Simulation summary

formula; space group; system; theory; volume per atom [Å³ per atom]; experimental value
hcp silver; P63/mmc; +1% biaxial strain in the (11-20) plane; HSEsol; 17; unstrained Ag (P63/mmc): volume 17.81 Å³/atom (diffraction)
LiMgPtSb; F-43m; -; TM; 17; -